Calculated properties

Q: What does PBEsol give for a (112̄0) slab of hexagonal LaCu₂ (P6/mmm, No. 191) (6.4 Å slab)?
A: The calculated VBM–CBM gap is 0.00 eV.

Task: estimate the PBEsol result for the (001) surface of PdNiGe (P4/nmm) (12.4 Å film).
Answer: calculated VBM–CBM gap 0.00 eV

Q: What does HSE06@PBE give for the (001) surface of monoclinic GaAlO3 (C2/m) (11.0 Å film)?
A: The calculated VBM–CBM gap is 3.43 eV.
Experiment gives GaAlO3 (alloy, R-3c) a band gap of 6.45 eV (film, XPS energy-loss onset).

Q: What does LDA give for monoclinic Cs₂Mg₂Br₂ClI₃ (Pm, No. 6)?
A: The calculated VBM–CBM gap is 3.35 eV.